At the optB88-vdW level, Zn3InAlSe3S3 [P1, #1] shows an electron band mass of 0.18 m_0.

According to GGA-PBEsol, Ca3Mg4Ag2La3 [Imm2] has a bulk modulus B of 37 GPa.

At the SevenNet-l3i5 (machine-learned potential) level, SrAuZnSi2 [I-4m2] shows a bulk modulus B of 74 GPa.

At the GGA-PBEsol level, Al2RuCu [Fm-3m, #225] shows a density of states within about 0.2 eV of the Fermi energy of 0.398 states/eV per atom, a mean carrier speed at the Fermi energy of 6.908 10⁵ m/s, a Voigt–Reuss–Hill shear modulus of 56.49 GPa, a Young's modulus (Voigt–Reuss–Hill average) of 153.0 GPa, a c11 of 200.9 GPa and a c12 of 162.4 GPa.

At the PET-OMAD-S (machine-learned potential) level, Y3SnAs4 [Pm-3m, #221] shows a vt (polycrystal) of 2.453 km/s and a θD from the mean sound velocity of 282.6 K.

At the PET-OMAD-S (machine-learned potential) level, RbScO2 [P6_3/mmc, #194] (P = 6 GPa) shows a softest optical mode frequency at q = 0 (negative if unstable) of 77.00 cm-1.

At the MACE-MPA-0+D3(BJ) (machine-learned potential) level, CdZn4S2Te3 [R3m, #160] shows a c44 of 15.16 GPa, a Poisson's ratio (Voigt–Reuss–Hill average) of 0.346, a longitudinal acoustic velocity (polycrystalline average) of 3.793 km/s, a vt (polycrystal) of 1.840 km/s and a θD from the mean sound velocity of 207.9 K.

According to r²SCAN, Ca2LaNbO6 [R3, #146] (under biaxial strain of +1% in the (0001) plane) (remark: without LO-TO splitting) has a top zone-centre optical mode of 716 cm-1.

At the HISS+SOC level, BaAg2GeS4 [I222, #23] (remark: doubtful) shows an atomic volume of 24 Å³ per atom. When BaAg2GeS4 (I-42m) is measured, the volume is 23.36 Å³/atom (diffraction).

At the r2SCAN+rVV10 level, Ta2VCo2Mo [C2/m, #12] shows an E_f of -0.1 eV atom⁻¹.

According to r2SCAN+rVV10, PbPtO4 [I4_1md, #109] has an atomic volume of 12 Å³ per atom.

At the HSE level, CoBiSe [Pmn2_1, #31] shows a bulk modulus B of 98 GPa.

At the GGA-PBEsol level, Sr2CuO3 [Immm, #71] (under biaxial strain of -1% in the (010) plane) (remark: without LO-TO splitting) shows a top zone-centre optical mode of 507 cm-1.

According to HSE, ordered AlP0.4As0.6 [Cm, #8] (P = 6 GPa) has a softest optical mode frequency at q = 0 (negative if unstable) of 85.77 cm-1.

According to GGA-PBEsol, BaNbCuAs2 [I-4m2] has a theoretical energy gap of 0.0 eV.

At the HSE level, Sc2YAlN4 [P3m1, #156] shows a theoretical energy gap of 2.8 eV.

According to PET-MAD-S 1.6 (machine-learned potential), Ga6P3Sb2As [Cm, #8] has an E_f of -0.4 eV atom⁻¹.

At the r2SCAN+rVV10 level, r-BN [R3m] (-1.5% uniaxial strain along [11-20]) shows a softest optical mode frequency at q = 0 (negative if unstable) of 758.8 cm-1.

At the rVV10 level, 4Hb-TaS2 [P63/mmc] (+1% biaxial strain in the (0001) plane) shows a softest optical mode frequency at q = 0 (negative if unstable) of 18.85 cm-1.

At the optPBE-vdW level, Pb2Sn2S3Se [R-3m, #166] (ε_[0001] = -4.5%, uniaxial) shows a theoretical energy gap of 0.0 eV.

At the r²SCAN level, CdHg2Zn2S5 [R3m, #160] shows an electron band mass of 0.11 m_0.

According to r2SCAN+rVV10, Mg2Co3Ga [R-3m] (+1% biaxial strain in the (0001) plane) has a density of states within about 0.2 eV of the Fermi energy of 0.339 states/eV per atom, a spin polarisation of the electronic states near the Fermi level of -22.03 %, a largest on-site spin moment of 1.614 μ_B, a strain energy Es of 2.425 meV/atom and a ⟨σ∥⟩ (tension positive) of 2.731 GPa.

At the GGA-PBEsol level, Cu2Sb-type MnAlGe [P4/nmm] (at 20 GPa) shows a theoretical energy gap of 0.0 eV. Experiment gives MnAlGe (P4/nmm) at ambient pressure a band gap of 0 eV (metallic, no gap).

At the HSEsol level, Cs2BiOF5 [I4mm, #107] (lattice fixed to that of Cs2SbOF5) shows a theoretical energy gap of 3.6 eV.

At the GGA-PBEsol level, Mg2PbSiAs4 [I-4, #82] shows an E_f of -0.2 eV atom⁻¹.

At the MS1 level, TiCoAl [I4mm, #107] shows an atomic volume of 13 Å³ per atom.

According to r²SCAN, W2PtAg [Amm2, #38] has a dimensionless electron–phonon coupling λel-ph of 0.848 and an electron mean free path λ (300 K) of 1.821 nm.

At the GGA-PBEsol level, CdAu2GeS2Se2 [C2, #5] shows an electron band mass of 0.41 m_0.

According to SevenNet-0+D3(BJ) (machine-learned potential), B5P3Sb2 [R3m, #160] (remark: without LO-TO splitting) has a top zone-centre optical mode of 728 cm-1.

At the r2SCAN+D3(BJ) level, ordered ZrS1.25Te0.75 [P3m1, #156] shows a softest optical mode frequency at q = 0 (negative if unstable) of 14.49 cm-1.

At the rVV10 level, Nb2W2O11 [R-3m, #166] shows a Voigt–Reuss–Hill shear modulus of 24.46 GPa, a Young's modulus (Voigt–Reuss–Hill average) of 63.61 GPa, a c11 of 144.7 GPa, a c12 of 73.72 GPa and a c13 of 31.54 GPa.

According to r²SCAN, Co2P2O7 [C2/m] (remark: without LO-TO splitting) has a top zone-centre optical mode of 1152 cm-1.